crystal, space group, system, expt., method, remark, result
W₂SSe₃, P3m1, "W-site Nb (next to 3 S and 3 Se), 1 out of 8", -, r2SCAN+D3(BJ), -, ΔE_sub -1.13 eV
zinc-blende ZnSe (110), F4̄3m, 12.0 Å slab, "electron affinity = 4.12 eV ((110) face, photoemission ionisation energy minus band gap)", DFT (r2SCAN), -, CBM depth below vacuum 3.64 eV
Ga2AlAs3, P3m1, "(11-20) surface, 6.0 Å film", -, PBE+D3(BJ), -, calculated minimum direct energy gap 0.568 eV
KI, Immm, "I-site Te, -2.25% biaxial strain in the (110) plane, 1/16 doping", -, DFT-LDA, doubtful: it includes the strain energy of another functional's geometry, ΔE_sub 3.16 eV